First-principles data

DFT-PBEsol gives a two-dimensional (2D) nanosheet of GaAlO3 a lattice constant a of 2.974 Å, a mean distance to the nearest neighbour of 1.822 Å and a height between the outermost atoms of 4.418 Å.
DFT-PBE gives ordered Mg0.4Zn0.6O [R-3m, #166] (pressurized to 3 GPa) a lattice constant a of 3.025 Å, a lattice constant c of 37.04 Å, a density of 5.513 g/cm³, a mean distance to the nearest neighbour of 2.131 Å, a shortest distance from O to its first shell of neighbours of 2.108 Å and a longest distance from O to its first shell of neighbours of 2.160 Å.
r²SCAN+D3(BJ) gives 1T-TiSe2 [P-3m1, #164] (pressurized to 6 GPa) a lattice constant a of 3.449 Å, a lattice constant c of 5.659 Å, a density of 5.863 g/cm³, a mean distance to the nearest neighbour of 2.510 Å, a shortest distance from Ti to its first shell of neighbours of 2.510 Å and a longest distance from Ti to its first shell of neighbours of 2.510 Å. In the lab, TiSe2 (P-3m1) at ambient pressure shows a = 3.54 Å. In the lab, TiSe2 (hexagonal, P-3m1) at ambient pressure shows a density of 5.26 g/cm³.
DFT-PBEsol predicts that Ga3PAsSb [Cm] has a lattice constant a of 13.44 Å, a lattice constant b of 4.054 Å, a lattice constant c of 5.734 Å, a density of 5.133 g/cm³, a mean distance to the nearest neighbour of 2.422 Å and a β of the conventional cell of 115.2 °.